Simulation summary

compound & symmetry & system & method & remark & result & experiment \\
\hline
Co4 Ni3 Ru1 & #47 & - & MS0 & - & density of states within about 0.2 eV of the Fermi level 0.933 states/eV per atom; spin polarisation near the Fermi level -6.78 %; largest spin moment on one atom 1.931 μB & - \\
CrB-type YCo & - & - & PBEsol & - & density of states within about 0.2 eV of the Fermi level 0.946 states/eV per atom; mean Fermi velocity 1.748 10⁵ m/s & - \\
Ag2 Pd5 Te1 & #107 & -2.4% uniaxial strain along [001] & r2SCAN & - & density of states within about 0.2 eV of the Fermi level 0.386 states/eV per atom; energy relative to the unstrained cell 2.357 meV/atom; uniaxial stress, positive in tension -2.007 GPa & - \\
Au1 Ir2 Zr1 & #123 & -2% uniaxial strain along [001] & revTPSS & - & density of states within about 0.2 eV of the Fermi level 0.727 states/eV per atom; mean Fermi velocity 3.523 10⁵ m/s & - \\
Cd5 S2 Se2 Te1 & #12 & - & LDA & - & density of states within about 0.2 eV of the Fermi level 0.162 states/eV per atom & - \\
Cr1 F6 Pb1 & #225 & - & SCAN+rVV10 & - & density of states within about 0.2 eV of the Fermi level 1.004 states/eV per atom; spin polarisation near the Fermi level 100 %; largest spin moment on one atom 1.990 μB & - \\
Mn3Sn & Fm-3m & - & PBEsol & not the ground state & density of states within about 0.2 eV of the Fermi level 1.271 states/eV per atom; mean Fermi velocity 1.535 10⁵ m/s; spin polarisation near the Fermi level 22.31 %; largest spin moment on one atom 2.586 μB; energy relative to the P63/mmc structure 137.7 meV/atom & Mn3Sn (P63/mmc): ordered moment 2.54 μB (single crystal, for Mn, single-crystal neutron diffraction at 300 K) \\
LaLiIn5 & P4/mmm & - & r²SCAN+SOC & - & density of states within about 0.2 eV of the Fermi level 0.378 states/eV per atom & - \\
Ru2CoSn & F-43m & - & MS1 & - & density of states within about 0.2 eV of the Fermi level 0.751 states/eV per atom; mean Fermi velocity 3.174 10⁵ m/s; spin polarisation near the Fermi level 12.18 %; largest spin moment on one atom 1.725 μB & - \\
B1 Ta1 & #63 & - & PBEsol & - & density of states within about 0.2 eV of the Fermi level 0.208 states/eV per atom; mean Fermi velocity 6.685 10⁵ m/s & - \\
Fe1 Ni1 Pt1 Rh1 & #47 & - & AM05 & - & density of states within about 0.2 eV of the Fermi level 0.854 states/eV per atom; mean Fermi velocity 3.274 10⁵ m/s; spin polarisation near the Fermi level 7.54 %; largest spin moment on one atom 3.007 μB & - \\
Si2 Zr1 & #63 & - & MVS & - & density of states within about 0.2 eV of the Fermi level 0.221 states/eV per atom & - \\
As1 Nb1 V2 & #63 & on the lattice of NbV2P & LDA & - & density of states within about 0.2 eV of the Fermi level 0.679 states/eV per atom & - \\
Ga2 Mg1 Pt2 Sc1 & #164 & - & r²SCAN-L & - & density of states within about 0.2 eV of the Fermi level 0.435 states/eV per atom & - \\
Co1 Pt1 & #164 & -0.5% biaxial strain in the (0001) plane & LDA & - & density of states within about 0.2 eV of the Fermi level 0.727 states/eV per atom; mean Fermi velocity 4.851 10⁵ m/s; spin polarisation near the Fermi level -42.16 %; largest spin moment on one atom 1.819 μB; orbital moment of the most magnetic element 0.097 μB & Co1 Pt1 (P4/mmm): ordered moment 1.7 μB (for Co, on a powder) \\
Ni2 Si2 Zr1 & #139 & +2% biaxial strain in the (001) plane & TM & - & density of states within about 0.2 eV of the Fermi level 0.535 states/eV per atom; energy relative to the unstrained cell 7.376 meV/atom; mean in-plane stress, positive in tension 4.651 GPa & - \\
AlAgF6 & R-3 & -1% uniaxial strain along [0001] & PBEsol & doubtful: the average over energy may be far from the value at the Fermi level itself, and can even change the other way & density of states within about 0.2 eV of the Fermi level 1.320 states/eV per atom & - \\
Co2 La2 Mg1 & #65 & -2.4% uniaxial strain along [001] & BEEF-vdW & - & density of states within about 0.2 eV of the Fermi level 1.213 states/eV per atom; spin polarisation near the Fermi level -36.01 %; largest spin moment on one atom 0.835 μB & - \\
Ti2CoPt2CuAl2 & P-4m2 & - & LDA & not the ground state & density of states within about 0.2 eV of the Fermi level 0.720 states/eV per atom; spin polarisation near the Fermi level -17.77 %; largest spin moment on one atom 1.067 μB & - \\
SnPt2SSe5 & P3m1 & +1% biaxial strain in the (0001) plane & r²SCAN+rVV10 & - & density of states within about 0.2 eV of the Fermi level 0.103 states/eV per atom & - \\
Mn2 Rh3 Sb1 & #164 & -3% biaxial strain in the (0001) plane & r2SCAN & - & density of states within about 0.2 eV of the Fermi level 0.284 states/eV per atom; spin polarisation near the Fermi level 54.87 %; largest spin moment on one atom 3.976 μB; energy relative to the unstrained cell 32.42 meV/atom; mean in-plane stress, positive in tension -11.84 GPa & - \\
Ga1 Ge1 In2 Zn2 & #1 & - & MS-B86bl & - & density of states within about 0.2 eV of the Fermi level 0.327 states/eV per atom & - \\
Ba1 Ca1 Nb1 O6 Ta1 & #216 & +1% uniaxial strain along [001] & AM05 & - & density of states within about 0.2 eV of the Fermi level 0.258 states/eV per atom & - \\
C1 In1 Sc2 Sn1 & #123 & - & r2SCAN & - & density of states within about 0.2 eV of the Fermi level 0.362 states/eV per atom & - \\